DFT results

* iron platinum (No. 221): DFT (LDA) (remark: not the ground state) total magnetic moment per atom 1.64 μ_B/atom [lab value: FePt (P4/mmm): net moment = 1.7 μB/atom]
* Mn2Hf (No. 194), under biaxial strain of -1% in the (11-20) plane: DFT (LDA) (11-20) out-of-plane strain 1.350 %